[rVV10] vacancy-ordered double perovskite Cs₂ZrBr₆ (#225): volume = 34.9 Å³/atom
[LAK] tetragonal SrTaPt (#129): volume = 26.4 Å³/atom
[SCAN+rVV10] BeAg2Br4 (I-42m): volume = 27.9 Å³/atom
[MS-PBEl] TiS (P-6m2): volume = 14.9 Å³/atom; vs measured: TiS (R-3m): volume 14.86 Å³/atom (diffraction)
[r2SCAN] SrIr2B2N (I4/mmm), at 5 GPa: volume = 12.4 Å³/atom
[r2SCAN] orthorhombic Pt₂Cu₃Ni₃ (#69): volume = 12.2 Å³/atom
[PBEsol] Ba2Pb2SbSe2Br (I4/mmm): volume = 34.5 Å³/atom
[r2SCAN+D3(BJ)-ATM] orthorhombic SrYAgSe₃ (#63): volume = 25.3 Å³/atom
[r2SCAN] tetragonal Cd₄ZnSe₅ (#119): volume = 27.5 Å³/atom
[r2SCAN+rVV10] tetragonal VAu₃ (#139) (remark: not the ground state): volume = 16.7 Å³/atom
[HISS+SOC] rhombohedral Hg₂Zn₂SSe₃ (#160): volume = 24.7 Å³/atom
[SevenNet-l3i5 (machine-learned potential)] tetragonal CdBeZn₂O₄ (#121): volume = 11.6 Å³/atom